tetragonal LiBO$_2$ (P4$_1$2$_1$2)
functional: hybrid DFT (HSE06)
calculated least direct gap: 9.64 eV
density: 2.86 g/cm³
energy above competing phases: 19 meV/atom
experiment: LiBO2 (P21/c): optical gap 7.56 eV (vacuum-UV transmission cutoff), density 2.18 g/cm³

rhombohedral bismuth gallium oxide (BiGaO$_3$) (R3c)
functional: hybrid DFT (HSE06)
calculated least direct gap: 4.46 eV

orthorhombic cesium copper telluride (CsCuTe) (Pnma)
functional: DFT (r2SCAN)
calculated least direct gap: 1.71 eV

Sr2SbTe (C2/m)
functional: hybrid DFT (HSE06)
calculated least direct gap: 0.58 eV

rhombohedral zinc aluminum titanium nitride (ZnAl$_3$TiN$_5$) (R3m)
functional: hybrid DFT (HSE06)
calculated least direct gap: 2.62 eV
density: 4.30 g/cm³

tetragonal calcium praseodymium sulfide (CaPr$_2$S$_4$) (I$\bar{4}$2d)
functional: hybrid DFT (HSE06)
remark: 4f levels left out
calculated least direct gap: 2.86 eV

orthorhombic potassium silver telluride (K$_4$Ag$_2$Te$_3$) (Cmcm)
functional: hybrid DFT (HSE06)
calculated least direct gap: 2.70 eV

monoclinic potassium titanium tantalum oxide (KTiTaO$_5$) (C2/m)
functional: DFT (r2SCAN)
calculated least direct gap: 3.68 eV

tetragonal LiSnTeI (P4/mmm)
functional: hybrid DFT (HSE06)
calculated least direct gap: 0.45 eV

monoclinic zirconium fluoride (ZrF$_4$) (P2$_1$/c)
functional: r2SCAN0
calculated least direct gap: 9.21 eV
density: 4.70 g/cm³
experiment: ZrF4 (C2/c): density 4.5 g/cm³

orthorhombic aluminum tin selenide (Al$_2$SnSe$_4$) (Cccm)
functional: hybrid DFT (HSE06)
calculated least direct gap: 2.34 eV

tetragonal rubidium lead gold oxide (RbPb$_2$AuO$_4$) (P4mm)
functional: hybrid DFT (HSE06)
calculated least direct gap: 2.76 eV
density: 5.74 g/cm³

tetragonal lithium beryllium tin sulfide (Li$_2$BeSnS$_4$) (I$\bar{4}$)
functional: DFT (r2SCAN)
calculated least direct gap: 3.01 eV

rhombohedral Li$_3$AsSe$_3$ (R3m)
functional: HSEsol
calculated least direct gap: 2.72 eV
density: 3.75 g/cm³
energy above competing phases: 43 meV/atom

orthorhombic Na$_2$TeO$_3$ (Cmc2$_1$)
functional: hybrid DFT (HSE06)
calculated least direct gap: 4.79 eV

CuPN2 (I-42d)
functional: HSEsol
calculated least direct gap: 3.66 eV
density: 5.42 g/cm³

orthorhombic cesium silver arsenide (Cs$_2$AgAs) (Cmcm)
functional: hybrid DFT (HSE06)
calculated least direct gap: 1.66 eV

rhombohedral potassium thulium sulfide (KTmS$_2$) (R$\bar{3}$m)
functional: hybrid DFT (HSE06)
remark: 4f levels left out
calculated least direct gap: 4.20 eV

stannite-type Cu$_2$MnSnS$_4$
functional: hybrid DFT (HSE06)
calculated least direct gap: 1.29 eV
experiment: band gap 1.59 eV (stannite, direct)

monoclinic lithium copper chloride (Li$_4$CuCl$_5$) (P2/m)
functional: DFT (r2SCAN)
calculated least direct gap: 2.98 eV

rhombohedral TeSe$_2$ (R$\bar{3}$m)
functional: r2SCAN+rVV10
calculated least direct gap: 0.24 eV

AuLuTe₂ (P4̄2₁m)
functional: hybrid DFT (HSE06)
calculated least direct gap: 0.87 eV

hexagonal potassium thorium oxide (K$_2$ThO$_3$) (P6$_3$/mcm)
functional: hybrid DFT (HSE06)
calculated least direct gap: 4.35 eV

rhombohedral silver copper gold sulfide (Ag$_3$Cu$_2$Au$_3$S$_4$) (R$\bar{3}$m)
functional: DFT (r2SCAN)
calculated least direct gap: 1.14 eV

BaSe2 (C2/c)
functional: hybrid DFT (HSE06)
calculated least direct gap: 1.72 eV

monoclinic lutetium hafnium tantalum oxide (LuHf$_2$TaO$_8$) (C2)
functional: hybrid DFT (HSE06)
calculated least direct gap: 5.53 eV

orthorhombic In$_3$BrCl$_2$ (Cmcm)
functional: hybrid DFT (HSE06)
calculated least direct gap: 1.62 eV

tetragonal SiO$_2$ (I4/mcm)
functional: DFT (PBE)
calculated least direct gap: 5.18 eV
experiment: SiO2 (P42/mnm): optical gap 8.75 eV (single crystal, 290 K, optical absorption threshold)

triclinic CHONS (P$\bar{1}$)
functional: r2SCAN+D4
calculated least direct gap: 1.41 eV

AlB3O6 (P63mc)
functional: hybrid DFT (HSE06)
calculated least direct gap: 9.18 eV

Li2CoGeO4 (Pc)
functional: DFT (r2SCAN)
calculated least direct gap: 2.07 eV

tetragonal barium magnesium sulfide (BaMgS$_2$) (I$\bar{4}$2d)
functional: HSEsol
calculated least direct gap: 3.76 eV
density: 3.59 g/cm³
energy above competing phases: 128 meV/atom